DFT results

We ran LDA on AgAlS<sub>2</sub>Se<sub>2</sub>Zn<sub>2</sub> (Fmm2) and found that its energy of mixing from AgZn2AlSe4 and AgZn2AlS4 in the I-42m structure is 7.084 meV/atom.
We ran GW (G0W0@r2SCAN) on 3R-MoTe2 (R3m) and found that its calculated band gap is 1.07 eV. Experiment gives MoTe2 (2H, P63/mmc) a band gap of 1.0 eV (indirect, bulk).
When AlCuHg<sub>2</sub>Te<sub>4</sub> (I-4) is calculated with optB88-vdW (remark: doubtful: the gap is so narrow that the bands may be crossed or inverted), the calculated smallest direct gap is 0.056 eV.
When LaRh2ZnIn2 (Cccm) is calculated with HSEsol, the volume is 19.7 Å³/atom.
We ran HLE17 on Au<sub>2</sub>K<sub>2</sub>SSe<sub>3</sub> (Amm2) and found that its hole mass (harmonic mean over directions) is 2.037 m_e.
We ran PBEsol on MgTiN2 (Pmmn) and found that its hole mass (harmonic mean over directions) is 0.467 m_e.
We ran LDA on AgCdIn<sub>2</sub>Pt<sub>2</sub> (P-4m2) (remark: doubtful: it includes the strain energy of another functional's geometry) and found that its formation energy is -0.24 eV/atom.
When AgMnO<sub>2</sub> (C2/m) is calculated with mBEEF (remark: not the ground state), the largest spin moment on one atom is 3.740 μB.
We ran PBEsol on MgRhZr<sub>2</sub> (P4mm) (pressure: 6 GPa) and found that its density of states within about 0.2 eV of the Fermi level is 0.466 states/eV per atom and its mean Fermi velocity is 4.195 10⁵ m/s.
We ran r2SCAN+rVV10 on Fe<sub>3</sub>Ga<sub>2</sub>InIr<sub>3</sub>Ti<sub>3</sub> (Imm2) and found that its energy of mixing from TiFeIrGa and TiFeIrIn in the F-43m structure is 10.34 meV/atom.
When GeSb<sub>2</sub>SeTe<sub>3</sub> (R3m) is calculated with HSE06 (remark: doubtful: it includes the strain energy of another functional's geometry), the formation energy is -0.11 eV/atom.
When Ti4Si3GeTe4 (I-42m) is calculated with HSE06 (remark: doubtful: it includes the strain energy of another functional's geometry), the formation energy is -0.66 eV/atom.
When Ga<sub>3</sub>P<sub>2</sub>Sb (P-4m2) is calculated with r²SCAN (remark: without LO-TO splitting), the highest zone-center phonon is 363 cm-1. Experiment gives Ga3P2Sb (alloy, F-43m) a highest zone-centre phonon of 335 cm⁻¹ (film, Raman scattering).
We ran PBEsol on InMgPt<sub>2</sub> (Fm-3m) (remark: doubtful: the cell is unstable against strain in DFT) and found that its elastic constant C11 is 125.3 GPa, its elastic constant C12 is 166.8 GPa and its elastic constant C44 is 78.59 GPa.
We ran r2SCAN+rVV10 on NbPt<sub>2</sub>S<sub>6</sub> (C2/m) and found that its lowest optical phonon at the zone centre (negative if imaginary) is -93.77 cm⁻¹.
When AlSbSe<sub>3</sub> (C2/m) (fixed AlAsSe<sub>3</sub> cell) is calculated with r2SCAN+D3(BJ) (remark: without LO-TO splitting), the highest zone-center phonon is 393 cm-1.
When CuPdRhTi (Pmmm) (fixed ZrRhPdCu cell) is calculated with PBEsol, the density of states within about 0.2 eV of the Fermi level is 0.324 states/eV per atom, the mean Fermi velocity is 2.860 10⁵ m/s, the Drude plasma energy (mean over directions) is 2.523 eV and the resistivity times mean free path, ρλ (mean over directions) is 35.06 10⁻¹⁶ Ω m².
We ran PBEsol on CoCu8 (I4/mmm) (remark: without LO-TO splitting) and found that its highest zone-center phonon is 243 cm-1.
We ran BEEF-vdW on BaGe<sub>4</sub>LaNi<sub>2</sub>Ru<sub>2</sub> (C222) and found that its volume is 19.6 Å³/atom.
We ran optPBE-vdW on AlIn<sub>3</sub>NP<sub>3</sub> (Cm) (remark: without LO-TO splitting) and found that its highest zone-center phonon is 633 cm-1.
We ran HSE06 on AlBaGa<sub>2</sub>Zn<sub>2</sub> (P-3m1) (remark: doubtful) and found that its density of states within about 0.2 eV of the Fermi level is 0.417 states/eV per atom.
We ran HSE06 on I<sub>2</sub>KTl (R3m) (uniaxially strained by +3% along [11-20]) (remark: without LO-TO splitting) and found that its highest zone-center phonon is 101 cm-1.
We ran r²SCAN on Sr2Ta2O7 (C2/m) (remark: without LO-TO splitting) and found that its highest zone-center phonon is 889 cm-1.
We ran PBEsol on B<sub>2</sub>La<sub>2</sub>NiPdRh<sub>4</sub> (I4/mmm) (uniaxially strained by +3% along [001]) and found that its lowest optical phonon at the zone centre (negative if imaginary) is 40.08 cm⁻¹.
We ran SOGGA on MoCu2 (C2/c) and found that its density of states within about 0.2 eV of the Fermi level is 0.679 states/eV per atom.
When Ca<sub>2</sub>LaNbO<sub>6</sub> (R-3) is calculated with B3LYP+SOC, the calculated band gap is 5.25 eV.
When CNNbTa (R3m) is calculated with HISS, the volume is 10.8 Å³/atom.
When CuSc<sub>2</sub>Sn (P4/mmm) is calculated with PBEsol, the elastic Debye temperature is 287.4 K.
When MgPbYZn<sub>2</sub> (I-4m2) is calculated with PET-OMat-S (machine-learned potential), the lowest optical phonon at the zone centre (negative if imaginary) is 51.55 cm⁻¹.
We ran MACE-MPA-0+D3(BJ) (machine-learned potential) on SiGe3S8 (I-42m) and found that its volume is 21.7 Å³/atom.
When Ag<sub>2</sub>NiO<sub>4</sub>Pd (P2/m) (biaxially strained by +2% in the (001) plane, cell otherwise fixed) is calculated with PBE0, the calculated band gap is 2.29 eV.
We ran PBEsol on InTi<sub>3</sub> (P4/mmm) (remark: without LO-TO splitting) and found that its highest zone-center phonon is 251 cm-1.